Calculated properties

- InSb (indium(III) antimonide): r2SCAN (remark: doubtful: the gap is so narrow that the bands may be crossed or inverted) computed smallest direct gap 0.015 eV; vs experiment: band gap = 0.17 eV (ZnS type, 298 K)
- ZrNiSi4 [P2/c]: PBEsol volume 15.1 Å³/atom
- ScInAlN3 [No. 12]: PET-OMAD-S (machine-learned potential) shear modulus (Hill average) 120.0 GPa, Young's modulus (Hill average) 299.4 GPa, highest zone-centre vibration of the computed cell 659.9 cm⁻¹, energy relative to the Imm2 order -10.99 meV/atom, Poisson's ratio (Hill average) 0.247, longitudinal speed of sound in a polycrystal 7.785 km/s
- Cu3AsP2Cl2 [No. 42], at 3 GPa: PBE density of states within about 0.2 eV of the Fermi level 0.370 states/eV per atom
- Sn2Ge5Si5 [No. 1], +0.75% shear strain between [010] and [001]: GFN1-xTB (tight binding) energy relative to the unstrained cell 0.108 meV/atom, shear stress 0.188 GPa
- ordered Hf0.5Zr0.5O2 [No. 115], at 4 GPa: PBEsol volume 10.7 Å³/atom
- ordered Hg3P0.5As0.5 [No. 187], at 1 GPa: revPBE density of states within about 0.2 eV of the Fermi level 0.461 states/eV per atom
- Ba2ScTaO6 [No. 123]: MACE-MPA-0 (machine-learned potential) lowest optical phonon at the zone centre (negative if imaginary) -106.8 cm⁻¹
- IrAl7 [C2/m], at 3 GPa: PBE density of states within about 0.2 eV of the Fermi level 0.415 states/eV per atom
- CdFeO2 [No. 123], at 3 GPa: PBEsol lattice constant a 3.830 Å, density 7.424 g/cm³, mean distance to the nearest neighbour 2.049 Å, shortest distance from Fe to its first shell of neighbours 1.915 Å, longest distance from Fe to its first shell of neighbours 1.915 Å, change in volume -2.151 %
- ordered InGa0.5Al0.5O3 [No. 187], -2% biaxial strain in the (11-20) plane: PBEsol strain normal to the (11-20) plane 2.175 %
- rock-salt GeSe [Fm-3m]: PBE+SOC (remark: doubtful: the gap is so narrow that the bands may be crossed or inverted) computed smallest direct gap 0.096 eV; vs experiment: GeSe (orthorhombic layered, Pnma): smallest direct gap = 1.21 eV (300 K, photoreflectance)
- wurtzite cadmium(II) telluride: r2SCAN+D3(BJ) volume 34.4 Å³/atom; vs experiment: CdTe (F-43m): volume = 34.01 Å³/atom (diffraction)
- RbCdSb [No. 129], +2.4% biaxial strain in the (001) plane, other dimensions held: r2SCAN (remark: doubtful) energy relative to the unstrained cell 6.149 meV/atom
- CuAlSiSe4 [No. 82]: HSE03 computed band gap 2.60 eV
- BaCo3Mn4O12 [No. 204]: PBE+U volume 10.6 Å³/atom
- ordered CaCl1.5Br0.5 [No. 156]: PET-MAD-S 1.6+D3(BJ) (machine-learned potential) bulk modulus 18 GPa
- Pd2TeSe3 [P21], +0.8% biaxial strain in the (010) plane: PBEsol longest distance from Se to its first shell of neighbours 2.664 Å, strain normal to the (010) plane -0.890 %
- ordered In0.5Ga0.5Se0.5Te0.5 [No. 160], -2% biaxial strain in the (0001) plane: SevenNet-0+D3(BJ) (machine-learned potential) (remark: without LO-TO splitting) top optical phonon 249 cm-1
- CuZn3O4 [No. 156]: MACE-MPA-0 (machine-learned potential) volume 12.3 Å³/atom
- TiV3O6 [No. 146]: PBE+rVV10L net moment 0.12 μB/atom
- LaScTa2O8 [Cm], +1.5% biaxial strain in the (001) plane, other dimensions held: MACE-MPA-0+D3(BJ) (machine-learned potential) energy relative to the unstrained cell 5.050 meV/atom, mean in-plane stress, positive in tension 3.870 GPa
- ordered AlAs0.25Sb0.75 [No. 160]: PET-OMat-S (machine-learned potential) lowest optical phonon at the zone centre (negative if imaginary) 27.53 cm⁻¹
- MgVAsO6 [No. 8], at 3 GPa: GLLB-SC (remark: doubtful) mean electron mass 3.31 m_e
- GaAl2B2As5 [No. 44]: PBEsol (remark: doubtful: the gap is so narrow that the bands may be inverted) mean electron mass 0.36 m_e
- CsCl-type ruthenium monosilicide [No. 221]: PW91 volume 12.7 Å³/atom
- MnFeNi [P3m1], -1.5% uniaxial strain along [0001]: r2SCAN density of states within about 0.2 eV of the Fermi level 1.181 states/eV per atom, mean Fermi velocity 2.946 10⁵ m/s
- GeO (germanium(II) oxide) [No. 36], at 1 GPa: LDA mean electron mass 0.33 m_e
- rhodochrosite (manganese(II) carbonate): SCAN computed band gap 3.39 eV
- H2Mg2SiO5 [No. 44], +2% biaxial strain in the (001) plane, other dimensions held: SCAN mean electron mass 0.47 m_e
- Ti2TaAlC2 [No. 194], -2.4% biaxial strain in the (0001) plane: PET-OMat-S (machine-learned potential) energy relative to the unstrained cell 19.33 meV/atom, mean in-plane stress, positive in tension -10.34 GPa
- Mg6SeTe5 [No. 156]: MACE-MPA-0 (machine-learned potential) volume 33.2 Å³/atom